Calculated properties

Cd2ZnO3 [P-3m1] by MACE-MPA-0 (machine-learned potential) -> average volume per atom 12.4 A^3/atom
(0 0 1)-oriented SrCuO$_{2}$ surface [Cmcm, #63], slab thickness = 6.0 Å by PBE -> surface energy 0.88 J/m²
(0 1 0)-oriented Ta$_{2}$NbC$_{3}$ surface [Immm, #71], slab thickness = 6.7 Å by PBE -> surface energy 1.51 J/m²
BaCuRuAs2 [I-4m2], (100) surface, 4.1 Å film by PBE -> average nearest-neighbour interatomic distance 2.519 Å, geometric slab thickness excluding atomic radii 3.968 Å, separation of the closest pair of atoms 2.327 Å
(100) ReSi4V surface [C2/m], slab thickness = 11.5 Å by r2SCAN (remark: doubtful: it includes the strain energy of another functional's geometry) -> surface energy 2.55 J/m²
(11$\bar{2}$0)-oriented ordered Mg$_{0.5}$Hg$_{0.5}$Te surface [R3m, #160], slab thickness = 6.9 Å by r2SCAN -> surface energy 0.28 J/m²
TiVO4 [Pmn21], (100) surface, 4.4 Å film by r2SCAN (remark: doubtful: it includes the strain energy of another functional's geometry) -> surface energy 1.54 J/m²
PtCuAl$_{3}$ [P3m1, #156], palladium on the platinum site, +2% (0001) epitaxial strain, dopant fraction 1/9 by r2SCAN (remark: doubtful) -> DOS near E$_{F}$ (about ±0.4 eV) 0.211 states/eV per atom
monoclinic molybdenum(IV) telluride, ultrathin sheet, 2 layers thick by rev-vdW-DF2 -> work function Φ 4.48 eV; vs experimental value: MoTe2 (1T' (monoclinic), P21/m): work function 4.5 eV (film, UPS)
NaSbSeTe [R3m, #160] by PBEsol (remark: without LO-TO splitting) -> highest Γ-point phonon frequency 178 cm⁻¹
HfZrS$_{2}$Se$_{2}$ [Cm, #8], ultrathin sheet, 1L by PBE+D3(BJ) -> electron affinity χ 5.11 eV
CoCuInSb [Pmn21], As substituting for Sb, 25% As by r2SCAN -> DOS near E$_{F}$ (about ±0.4 eV) 0.542 states/eV per atom
bcc gold by PET-MAD-S 1.6 (machine-learned potential) -> C11 107.0 GPa, C12 124.8 GPa, C44 51.37 GPa
(1 0 0)-oriented tetragonal barium lead oxide surface [I4/mcm, #140], slab thickness = 9.0 Å by PBEsol -> valence band maximum below the vacuum level 5.98 eV
(1 1 0)-oriented Fe$_{2}$PtPd surface [Pmmm, #47], slab thickness = 6.5 Å by PBEsol -> DOS near E$_{F}$ (about ±0.2 eV) 0.853 states/eV per atom, DOS spin polarization near E$_{F}$ -66.70 %, maximum local spin moment 3.058 Bohr magnetons
Ta2WNb3C3N3 [P31m] by r2SCAN -> DOS near E$_{F}$ (about ±0.4 eV) 0.342 states/eV per atom
NaNbO$_{3}$ (sodium metaniobate) [R3c, #161] by SevenNet-l3i5+D3(BJ) (machine-learned potential) -> average volume per atom 12.2 A^3/atom; vs experimental value: volume 11.93 Å³/atom (84 K, diffraction)
(11$\bar{2}$0)-oriented ScAuSi surface [P$\bar{6}$m2, #187], slab thickness = 8.4 Å by PBEsol -> surface energy 1.70 J/m²
ZrPtSi2 [Pmn21], (100) surface, 6.1 Å film by LDA -> work function Φ 4.53 eV
chalcopyrite ZnSnAs2 [I-42d], (110) surface, 4.1 Å film by r2SCAN -> average nearest-neighbour interatomic distance 2.467 Å, geometric slab thickness excluding atomic radii 2.723 Å, separation of the closest pair of atoms 2.407 Å
(11$\bar{2}$0)-oriented wurtzite Si$_{0.5}$Ge$_{0.5}$ surface, hydrogen-terminated film, 3.9 Å thick by PBEsol -> electron affinity χ 2.61 eV
Si$_{4}$Ge$_{3}$C [P$\bar{4}$2m, #111], neutral missing germanium atom (site 2 of 2), biaxial ε$_{∥}$ = -3% on (001), 32 atoms/cell by WC -> DOS near E$_{F}$ (about ±0.4 eV) 0.249 states/eV per atom
(1 1 0)-oriented chalcopyrite AISe surface, slab thickness = 8.6 Å by r2SCAN -> average nearest-neighbour interatomic distance 2.565 Å, geometric slab thickness excluding atomic radii 7.506 Å, separation of the closest pair of atoms 2.495 Å
(0 0 1)-oriented NaCl-type yttrium monoantimonide surface, slab thickness = 15.3 Å by PET-OMat-S (machine-learned potential) -> surface energy 0.52 J/m²
FeCuIr4Se8 [F-43m] by PBE (remark: not the ground state) -> lattice constant a 10.45 Å
SnSb2S2Te2 [R3m] by optB88-vdW -> lowest zone-centre optic mode frequency (negative when imaginary) 25.84 cm⁻¹
Rb2SBr3I3 [R3m] by PW91 -> directionally averaged hole effective mass (harmonic mean) 0.846 m_0
BaHCl (barium hydride chloride), (100) thin film, ~9 Å thick, outermost Ba replaced by Sr by PBE0@PBE -> theoretical minimum direct energy gap 5.979 eV
MnP-type PdSi [Pnma], (001) surface, 12.2 Å film by LDA -> surface energy 2.05 J/m²
Fe2RhCo [Fm-3m] by PBEsol (remark: without LO-TO splitting) -> highest Γ-point phonon frequency 224 cm⁻¹
ScInN2 [R-3m] by WC -> theoretical widest band gap in the vicinity of the Fermi level 1.837 eV, theoretical highest occupied to lowest unoccupied eigenvalue gap 1.837 eV
CaH$_{2}$O$_{2}$ [P$\bar{3}$m1, #164], ultrathin sheet, 1L by PBE+D3(BJ) -> electron effective mass m* 0.76 m_0